ZnTiF₆ (R3̄, #148) by DD-r²SCANH+SOC → calculated direct band gap 9.496 eV
RhNiCu (P4mm, #99) by SevenNet-0 (machine-learned potential) → formation enthalpy 0.09 eV atom⁻¹
Sr2H4Se3S (Cm) by rVV10 → formation enthalpy -0.83 eV atom⁻¹
ZrGe (Cmcm, #63) by LDA → V/N 17.9 A^3/atom
ordered Hg₀.₂Cd₀.₈Se₀.₈Te₀.₂ (Imm2, #44) by PBEsol → minimum optical phonon frequency ω_min at the Γ point (imaginary modes negative) 24.90 cm^-1
ThNF (R-3m) by TPSS → calculated direct band gap 2.281 eV [measured: band gap 3.0 eV (approximate experimental value)]
SnTe₂ (P6₃/mmc, #194), lattice fixed to that of TiTe₂ by HSE06 → calculated E_gap 0.00 eV
Na₃CuCl₄ (I4̄2m, #121) by PBEsol → calculated density 2.181 g/cc, mean nearest-neighbour distance 2.444 Å, a-axis length 6.010 Å, c lattice constant 11.56 Å, mean Na-site bond distance (CN = 4) 2.668 Å
Ba3SrAg4Se6 (Cm), -1.5% biaxial strain in the (100) plane by HSE06 → V/N 27.5 A^3/atom
ScNbO₄ (F4̄3m, #216), lattice fixed to that of AlNbO₄ by r²SCAN+D3(BJ)-ATM → static dielectric constant ε0 6.3
ordered In₀.₂₅Ga₀.₂₅Al₀.₅N (I4̄2m, #121), (001) plane strained biaxially by -2.4% by r²SCAN → calculated direct band gap 2.448 eV
MgSeO₄ (I4̄, #82) by MACE-MPA-0 (machine-learned potential) → modulus of rigidity (Hill average) 8.02 GPa, Young's modulus E in the Hill approximation 20.25 GPa, C11 28.69 GPa, C12 0.11 GPa, C13 11.39 GPa, C33 26.92 GPa